First-principles data

r2SCAN meta-GGA run on ordered TiCl1.5IBr0.5 [Pm] (remark: doubtful: it includes the strain energy of another functional's geometry) finished: energy of formation = -1.57 eV per atom
DFT (PBEsol) run on ordered GaAl0.5In0.5O3 [R3] finished: energy of formation = -2.15 eV per atom
MACE-MPA-0+D3(BJ) (machine-learned potential) run on AlGaO3 [Cm] finished: energy of formation = -2.65 eV per atom
DFT (PBEsol) run on IrNiSi2 [Pmm2] finished: energy of formation = -0.58 eV per atom
PET-OMAD-S (machine-learned potential) run on Mg17La2 [P63/mmc] finished: energy of formation = -0.04 eV per atom
SevenNet-0 (machine-learned potential) run on Bi2O2Se [I4/mmm] finished: energy of formation = -1.02 eV per atom [measured: formation enthalpy = -437.7 kJ/mol (298 K, temperature dependence of measured decomposition pressure)]
DFT (PBEsol) run on cubic BiNa3 finished: energy of formation = -0.38 eV per atom [measured: BiNa3 (P63/mmc): formation enthalpy = -180 kJ/mol (powder, experimental enthalpy quoted from thermochemical tables)]
PBE+D3(BJ) run on InTe [R3m] finished: energy of formation = -0.27 eV per atom [measured: InTe (I4/mcm): formation enthalpy = -17.2 kcal/mol (298 K)]